DFT results

We ran r²SCAN on ordered Ga0.75Al0.25P [P3m1, trigonal] and found that its volume is 20.3 Å³ per atom.
When Te2MoO9 [P-3m1] (at 15 GPa) is calculated with PET-OMAD-S (machine-learned potential), the volume is 13.4 Å³ per atom.
We ran PW91+U on Zn3NCl3 [Pm-3m] and found that its volume is 16.0 Å³ per atom.
When LiCrO2 (lithium chromium oxide) [C2/m, monoclinic] is calculated with SevenNet-0 (machine-learned potential) (remark: doubtful), the volume is 9.2 Å³ per atom. Experiment gives LiCrO2 (R-3m) a volume of 8.76 Å³/atom (diffraction).
We ran PBEsol on Au2Br3 [R-3c, rhombohedral] and found that its volume is 25.2 Å³ per atom.
When SrGdCu10 [P6/mmm] is calculated with SevenNet-0 (machine-learned potential), the volume is 15.6 Å³ per atom.
When ZrTi3NbN5 [I4mm] (-3% biaxial strain in the (001) plane) is calculated with PET-OMat-S (machine-learned potential), the volume is 10.1 Å³ per atom.
When GaSb (gallium antimonide) [I-4m2, tetragonal] (-0.75% uniaxial strain along [110]) is calculated with LAK, the volume is 25.2 Å³ per atom.
We ran SevenNet-l3i5+D3(BJ) (machine-learned potential) on InGaO3 [R-3, rhombohedral] (+1% biaxial strain in the (0001) plane) and found that its volume is 11.5 Å³ per atom. Measurements on unstrained InGaO3 (P63/mmc) find a volume of 11.42 Å³/atom (diffraction).
We ran PBE+D3(BJ) on SbSBr (antimony sulfobromide) [Pnma, orthorhombic] (+2% biaxial strain in the (010) plane) and found that its volume is 26.9 Å³ per atom. When unstrained SbSBr (Pnma) is measured, the volume is 26.18 Å³/atom (diffraction).
We ran PET-OMat-S (machine-learned potential) on PdRuNi2Ge2Si2 [Pm, monoclinic] (at 5 GPa) and found that its volume is 13.5 Å³ per atom.
We ran PBEsol on TlAlSSe [R3m] and found that its volume is 21.8 Å³ per atom.
When Sr2LuMn3O7 [Pmmm, orthorhombic] is calculated with PBE+U, the volume is 13.6 Å³ per atom.
When Pt2Si (diplatinum silicide) [P63/mmc, hexagonal] (at 12 GPa) is calculated with PBE, the volume is 14.3 Å³ per atom. Experimentally, Pt2Si (I4/mmm) at ambient pressure has a volume of 15.49 Å³/atom (diffraction).
When ordered Hf0.75Zr0.25O2 [P-4m2, tetragonal] (-0.8% biaxial strain in the (110) plane) is calculated with PET-OMat-S (machine-learned potential), the volume is 11.2 Å³ per atom.
We ran r²SCAN on TlS (thallium monosulfide) [I4/mcm, tetragonal] and found that its volume is 25.0 Å³ per atom.
When TaC (tantalum carbide) [R3m, rhombohedral] is calculated with rev-vdW-DF2, the volume is 12.9 Å³ per atom. When TaC (Fm-3m) is measured, the volume is 11.04 Å³/atom (diffraction).
We ran PBEsol on Hf3Zr3SiC2N3 [Cm, monoclinic] (-0.8% biaxial strain in the (001) plane) and found that its volume is 12.9 Å³ per atom.
We ran PBE on FeB-type YPt [Pnma] and found that its volume is 22.2 Å³ per atom.
When SrSbSe2F [P4/nmm, tetragonal] is calculated with SevenNet-l3i5+D3(BJ) (machine-learned potential), the volume is 23.7 Å³ per atom.
We ran PET-OMAD-S+D3(BJ) (machine-learned potential) on CdSiNSb [P3m1] and found that its volume is 20.0 Å³ per atom.
We ran PBEsol on SrCaSi [Pnma, orthorhombic] (+1% biaxial strain in the (001) plane) and found that its volume is 29.7 Å³ per atom. When unstrained SrCaSi (Pnma) is measured, the volume is 30.63 Å³/atom (diffraction).
We ran PBE on TiSiO4 (titanium orthosilicate) [Cmmm, orthorhombic] (+1% biaxial strain in the (001) plane) and found that its volume is 9.5 Å³ per atom.
When LiY2Pt [Fm-3m, cubic] is calculated with r²SCAN, the volume is 21.8 Å³ per atom.